First-principles data

[DFT-PBE] ordered Cd0.8Zn0.2Se in Imm2, no. 44: lowest optical phonon at the zone centre (negative if imaginary) = 35.17 cm⁻¹
[DFT-PBEsol] Ba2TiRuO6 (barium titanium ruthenium oxide) in Fm-3m, no. 225: lowest optical phonon at the zone centre (negative if imaginary) = 137.4 cm⁻¹
[PET-OMAD-S (machine-learned potential)] Nb2SiC in P4/mmm, no. 123: lowest optical phonon at the zone centre (negative if imaginary) = -129.1 cm⁻¹
[MACE-MPA-0 (machine-learned potential)] BaPbHf2O6 (barium lead hafnium oxide) in Pm, no. 6: lowest optical phonon at the zone centre (negative if imaginary) = -33.18 cm⁻¹
[rev-vdW-DF2] ordered GeS0.5Se0.5 in Pmn2_1, no. 31: lowest optical phonon at the zone centre (negative if imaginary) = 34.99 cm⁻¹
[DFT-PBEsol] potassium aluminum molybdate in P-3m1, no. 164, at p = 4.5 GPa: lowest optical phonon at the zone centre (negative if imaginary) = -67.90 cm⁻¹, mean electronic relative permittivity = 3.315, long-wavelength refractive index (mean over directions) = 1.821, birefringence (extraordinary less ordinary index) = -0.046
[PET-MAD-S 1.6 (machine-learned potential)] GaSBr, two-dimensional (2D) nanosheet, under an in-plane biaxial strain of +1%: lowest optical phonon at the zone centre (negative if imaginary) = 17.18 cm⁻¹
[DFT-PBEsol] antiperovskite InLa3N in Pm-3m, no. 221, -1% equibiaxial strain in (001): lowest optical phonon at the zone centre (negative if imaginary) = 77.90 cm⁻¹
[MEAM (force field)] CoAl3 in Pm-3m, +1.5% uniaxial strain along [111]: lowest optical phonon at the zone centre (negative if imaginary) = 178.3 cm⁻¹
[DFT-PBE] ordered Hg0.5Zn0.5S0.5Te0.5 in Pmm2, no. 25, -0.8% equibiaxial strain in (001): lowest optical phonon at the zone centre (negative if imaginary) = 29.76 cm⁻¹
[DFT-PBEsol] cristobalite-like boron phosphate: lowest optical phonon at the zone centre (negative if imaginary) = 223.0 cm⁻¹, mean electronic relative permittivity = 2.634, long-wavelength refractive index (mean over directions) = 1.623, birefringence (extraordinary less ordinary index) = 0.006; vs experimental value: electronic permittivity = 2.7 (tetragonal I-4, single crystal, in the basal plane, 300 K, FTIR reflectivity), refractive index = 1.597 (high-cristobalite type, at 589 nm, mean index), size of the birefringence = 0.0052 (at 1014 nm)
[PET-OMat-S (machine-learned potential)] ordered Hf0.5Zr0.25Ti0.25O2 in P-42m, no. 111, +1.5% equibiaxial strain in (001): lowest optical phonon at the zone centre (negative if imaginary) = 92.76 cm⁻¹